## W$_{3}$Ni [Pm$\bar{3}$m, #221]
DFT-LDA results
compression modulus: 308 GPa

## ordered Zr$_{0.75}$Ti$_{0.25}$C [Pm$\bar{3}$m, #221]
PET-OMAD-S (machine-learned potential) results
compression modulus: 216 GPa

## cadmium telluride, ε_[110] = +2.4%, uniaxial
GGA-PBEsol results
compression modulus: 40 GPa
expt.: unstrained CdTe (cubic, F-43m): bulk modulus = 42.4 GPa (298 K)

## TiWMoAl [F$\bar{4}$3m, #216]
GGA-PBEsol results
compression modulus: 205 GPa

## InPd$_{2}$Sb [P$\bar{6}$m2, #187]
GGA-PBEsol results
compression modulus: 120 GPa

## WVN2 [P-6m2]
GGA-PBEsol results
compression modulus: 376 GPa

## CdZnSe2 [P-4m2], -1% uniaxial strain along [001]
GGA-PBEsol results
compression modulus: 59 GPa

## simple cubic Bi [Pm-3m]
GGA-PBEsol results
compression modulus: 54 GPa
expt.: Bi (trigonal, R-3m): bulk modulus = 32.5 GPa (single crystal, 300 K, Reuss value from single-crystal elastic constants)

## Heusler LuPd$_{2}$Pb
PET-OMAD-S (machine-learned potential) results
compression modulus: 106 GPa

## chalcopyrite copper indium telluride
GGA-PBEsol results
compression modulus: 51 GPa
expt.: bulk modulus = 45.4 GPa

## Rh$_{2}$CuAl [Pmm2, #25]
MACE-MPA-0 (machine-learned potential) results
compression modulus: 183 GPa

## CaCu$_{2}$ [I4/mmm, #139]
PET-MAD-S 1.6 (machine-learned potential) results
compression modulus: 57 GPa

## zinc telluride, (001) biaxial strain, ε = -0.5%
GGA-PBEsol results
compression modulus: 53 GPa
expt.: unstrained ZnTe (F-43m): bulk modulus = 51 GPa

## zinc selenide, under an applied pressure of 1 GPa
GGA-PBE results
compression modulus: 61 GPa
expt.: ZnSe (cubic ZnS type, F-43m) at ambient pressure: bulk modulus = 60 GPa (mean cation polyhedral modulus, equals crystal's by symmetry)

## rock-salt AgCl [Fm-3m]
GGA-PBEsol results
compression modulus: 57 GPa
expt.: bulk modulus = 44.1 GPa (298 K, adiabatic)

## LiCu2Al [Fm-3m]
GGA-PBEsol results
compression modulus: 97 GPa

## PdCuSn$_{2}$ [P$\bar{3}$m1, #164]
GGA-PBEsol results
compression modulus: 106 GPa

## titanium(III) oxide [P$\bar{3}$m1, #164]
GGA-PBEsol results
compression modulus: 61 GPa
expt.: Ti2O3 (R-3c): bulk modulus = 207.6 GPa (adiabatic)

## NaAg$_{2}$ [Fd$\bar{3}$m, #227]
GGA-PBEsol results
compression modulus: 58 GPa

## ScCuSn [F$\bar{4}$3m, #216]
PET-OMAD-S (machine-learned potential) results
compression modulus: 82 GPa

## Al2PN [R3m]
PET-OMAD-S (machine-learned potential) results
compression modulus: 115 GPa

## AgCuAl [P3m1, #156]
PET-OMat-S (machine-learned potential) results
compression modulus: 107 GPa

## RuAl$_{2}$ [Fddd, #70]
PET-OMAD-S (machine-learned potential) results
compression modulus: 165 GPa

## PtCuAl [P3m1, #156]
r²SCAN results
compression modulus: 167 GPa